DD-PBE0 run on C1 Cu1 N1 O1 in P2₁/m finished: calculated lowest direct bandgap = 5.101 eV
DSH run on wurtzite cadmium telluride, +2.4% shear strain between [11-20] and [1-100] finished: calculated lowest direct bandgap = 1.647 eV; vs experiment: CdTe (P63mc): band gap = 1.47 eV (film, UV-Vis absorption)
SCAN0 run on Ag2 Al1 B1 O4 in I4̄ finished: calculated lowest direct bandgap = 3.849 eV
HSEsol run on Al5 As7 Ga3 P1 in Pm, +1.6% uniaxial strain along [001] finished: calculated lowest direct bandgap = 1.772 eV
optB88-vdW run on Pb₃O₄ (lead(II,IV) oxide) in Pbam, -0.5% biaxial strain in the (001) plane finished: calculated lowest direct bandgap = 1.558 eV
mBJ run on corundum-type Mg4Ta2O9 in P-3c1, at 3 GPa finished: calculated lowest direct bandgap = 5.899 eV
DFT-HSE06 run on Hg2Zn3SSe4 in R3m, on the lattice of Cd2Zn3SSe4 finished: calculated lowest direct bandgap = 0.948 eV
HSE06+D3 run on Sb1 Se2 in C2/m, +2% biaxial strain in the (001) plane, other dimensions held finished: calculated lowest direct bandgap = 1.336 eV, strain energy per atom = 6.532 meV atom⁻¹, average in-plane stress (tensile positive) = 1.889 GPa
DFT-HSE06 run on Pb2MgSn2Te5 in R-3m finished: calculated lowest direct bandgap = 0.811 eV
DFT-HSE06 run on Cd2 Se3 Zn1 in P3m1, on the lattice of Cd2ZnS3 finished: calculated lowest direct bandgap = 1.937 eV; vs experiment: unstrained Cd2 Se3 Zn1 (alloy, P63mc): band gap = 1.99 eV (295 K, photoluminescence)
LAK run on CO₂ (carbon dioxide) in P4₂/mnm finished: calculated lowest direct bandgap = 7.250 eV
DFT-HSE06 run on Al1 Cd1 S1 Sb1 in R3m finished: calculated lowest direct bandgap = 1.030 eV